DFT results

POF (space group P21), As substituting for P, 1 in 12
functional: r2SCAN+D3(BJ)
unit-cell edge length a: 4.584 Å
unit-cell parameter b: 4.335 Å
length of lattice vector c: 4.932 Å
change in cell volume per atom: 0.532 %

Ti2TaNbC4 (space group I4/mmm), phosphorus substituting for carbon (next to 2 Nb, 2 Ta and 2 Ti), 1 in every 16 substituted
functional: DFT (r2SCAN)
unit-cell edge length a: 4.469 Å
length of lattice vector c: 8.841 Å
mean dopant-site bond length (CN = 6): 2.368 Å
change in cell volume per atom: 3.193 %

Ti4PdAu (space group P4/mmm)
functional: DFT (r2SCAN)
unit-cell edge length a: 3.066 Å
length of lattice vector c: 10.52 Å
density: 8.310 g cm⁻³
⟨dNN⟩: 2.771 Å
avg. distance from Ti to its 13 NNs: 2.921 Å

Ti3Ir2Zn3 (space group P-62m)
functional: DFT (r2SCAN)
unit-cell edge length a: 6.995 Å
length of lattice vector c: 2.952 Å
density: 9.615 g cm⁻³
⟨dNN⟩: 2.623 Å
minimum atomic pair distance r_min: 2.573 Å

FeCo2Ga (space group Fm-3m), Hg substituting for Ga, 1 in 8
functional: DFT (PBEsol)
unit-cell edge length a: 5.669 Å
mean dopant-site bond length (CN = 8): 2.546 Å
change in cell volume per atom: 1.703 %

Rb4RhO5 (space group I4)
functional: DFT (r2SCAN)
unit-cell edge length a: 8.384 Å
length of lattice vector c: 5.629 Å

SrB2C2 (space group I4/mcm), gallium substituting for boron, 1 in every 16 substituted
functional: DFT (r2SCAN)
unit-cell edge length a: 5.475 Å
length of lattice vector c: 8.158 Å
mean dopant-site bond length (CN = 3): 1.843 Å
change in cell volume per atom: 3.167 %

Mg2Sn5 (space group P4/mbm)
functional: DFT (r2SCAN)
unit-cell edge length a: 10.44 Å
length of lattice vector c: 3.259 Å
density: 6.003 g cm⁻³
⟨dNN⟩: 3.106 Å
minimum atomic pair distance r_min: 3.068 Å

V2CrMn (space group Fm-3m)
functional: DFT (r2SCAN)
unit-cell edge length a: 5.749 Å
density: 7.300 g cm⁻³
⟨dNN⟩: 2.489 Å
minimum atomic pair distance r_min: 2.489 Å

Sc3InGaN5 (space group R3m)
functional: DFT (r2SCAN)
unit-cell edge length a: 3.175 Å
length of lattice vector c: 38.57 Å

α-TiCr2, cobalt substituting for titanium, 1 in every 8 substituted
functional: DFT (r2SCAN)
unit-cell edge length a: 6.792 Å
mean dopant-site bond length (CN = 16): 2.834 Å
change in cell volume per atom: -1.370 %

FePdP (space group P4/nmm)
functional: DFT (r2SCAN)
unit-cell edge length a: 3.646 Å
length of lattice vector c: 5.711 Å
density: 8.454 g cm⁻³
⟨dNN⟩: 2.215 Å
minimum atomic pair distance r_min: 2.177 Å

BZO (space group I4/mcm), bromine substituting for oxygen (6-fold site), 1 in every 24 substituted
functional: DFT (r2SCAN)
unit-cell edge length a: 5.947 Å
length of lattice vector c: 8.733 Å
mean dopant-site bond length (CN = 2): 2.570 Å
change in cell volume per atom: 3.866 %

Pd5CdP (space group P4/mmm), arsenic substituting for phosphorus, 1 in every 4 substituted
functional: DFT (r2SCAN)
unit-cell edge length a: 3.954 Å
length of lattice vector c: 7.004 Å
mean dopant-site bond length (CN = 8): 2.475 Å
change in cell volume per atom: 1.092 %

IrO2 (space group Pa-3), Cl substituting for O, 1 in 16
functional: DFT (r2SCAN)
unit-cell edge length a: 4.948 Å
mean dopant-site bond length (CN = 3): 2.161 Å
change in cell volume per atom: 4.147 %

Ca4MgAu (space group F-43m)
functional: DFT (r2SCAN)
unit-cell edge length a: 14.63 Å

Sc4PtPd2Zn (space group R-3m), hafnium substituting for scandium (14-fold site), 1 in every 16 substituted
functional: DFT (r2SCAN)
unit-cell edge length a: 4.663 Å
length of lattice vector c: 22.96 Å
mean dopant-site bond length (CN = 14): 3.036 Å
change in cell volume per atom: 0.200 %

α-tungsten diphosphide
functional: DFT (r2SCAN)
unit-cell edge length a: 8.485 Å
unit-cell parameter b: 3.189 Å
length of lattice vector c: 7.474 Å
measured: a = 8.49, b = 3.162, c = 7.456 Å (alpha, monoclinic OsGe2-type, single crystal, single-crystal X-ray diffraction, on the paper's own axes)

CdHgSSe (space group P3m1)
functional: DFT (r2SCAN)
unit-cell edge length a: 4.269 Å
length of lattice vector c: 6.975 Å
density: 6.396 g cm⁻³
⟨dNN⟩: 2.593 Å
minimum atomic pair distance r_min: 2.571 Å

Y2Ni3ZnGe4 (space group P-4m2), aluminum substituting for zinc, 1 in every 4 substituted
functional: DFT (r2SCAN)
unit-cell edge length a: 4.039 Å
length of lattice vector c: 9.964 Å
mean dopant-site bond length (CN = 4): 2.511 Å
change in cell volume per atom: 0.185 %

Mg3Cd3Zn2O8 (space group C2/m), In substituting for Zn, 1 in 4
functional: DFT (r2SCAN)
unit-cell edge length a: 20.62 Å
unit-cell parameter b: 3.127 Å
length of lattice vector c: 5.564 Å
mean dopant-site bond length (CN = 6): 2.210 Å
change in cell volume per atom: 3.091 %

γ-zirconium monohydride
functional: DFT (r2SCAN)
unit-cell edge length a: 3.250 Å
length of lattice vector c: 4.965 Å
density: 5.842 g cm⁻³
⟨dNN⟩: 2.045 Å
avg. distance from H to its 4 NNs: 2.045 Å
measured: a = 3.243, c = 4.948 Å (diffraction)

ErVO4 (space group I41/a)
functional: DFT (PBEsol)
unit-cell edge length a: 4.993 Å
length of lattice vector c: 11.02 Å
density: 6.823 g cm⁻³
⟨dNN⟩: 1.825 Å
minimum atomic pair distance r_min: 1.724 Å
measured: a = 5.003 Å (X-ray diffraction)

Sc2InSe (space group R-3m), germanium substituting for indium, 1 in every 7 substituted
functional: DFT (r2SCAN)
unit-cell edge length a: 3.747 Å
length of lattice vector c: 21.93 Å
mean dopant-site bond length (CN = 6): 2.772 Å
change in cell volume per atom: -0.805 %

SnSi4 (space group C2/c), bismuth substituting for silicon (site 2 of 4), 1 in every 24 substituted
functional: DFT (r2SCAN)
unit-cell edge length a: 5.702 Å
unit-cell parameter b: 28.57 Å
length of lattice vector c: 4.015 Å
mean dopant-site bond length (CN = 4): 2.766 Å
change in cell volume per atom: 2.223 %

Hf3NbAl2C2 (space group P3m1), zinc substituting for aluminum (next to 6 Al, 3 Hf and 3 Nb), 1 in every 8 substituted
functional: DFT (r2SCAN)
unit-cell edge length a: 3.221 Å
length of lattice vector c: 14.23 Å
mean dopant-site bond length (CN = 12): 3.075 Å
change in cell volume per atom: 0.043 %

Cs3IrF6 (space group C2/m)
functional: DFT (PBEsol)
unit-cell edge length a: 11.25 Å
unit-cell parameter b: 6.422 Å
length of lattice vector c: 6.959 Å

RhTeCl, nanosheet
functional: DFT (r2SCAN)
unit-cell edge length a: 3.675 Å
unit-cell parameter b: 6.636 Å
vertical height h between the lowest and highest atoms: 2.738 Å

Mg4LaZn8 (space group C2/m)
functional: DFT (r2SCAN)
unit-cell edge length a: 10.70 Å
unit-cell parameter b: 9.345 Å
length of lattice vector c: 5.221 Å

titanium ditelluride (space group R-3m)
functional: r2SCAN+D3(BJ)
unit-cell edge length a: 3.752 Å
length of lattice vector c: 20.64 Å

Pb6STe5 (space group P-3m1), antimony substituting for lead (site 2 of 3), 1 in every 24 substituted
functional: DFT (r2SCAN)
unit-cell edge length a: 4.555 Å
length of lattice vector c: 22.24 Å
mean dopant-site bond length (CN = 6): 3.125 Å
change in cell volume per atom: -0.274 %

Cr2AlB2 (space group Cmmm), V substituting for Cr, 10% V
functional: DFT (r2SCAN)
unit-cell edge length a: 2.920 Å
unit-cell parameter b: 11.01 Å
length of lattice vector c: 2.924 Å
mean dopant-site bond length (CN = 6): 2.190 Å
change in cell volume per atom: 0.910 %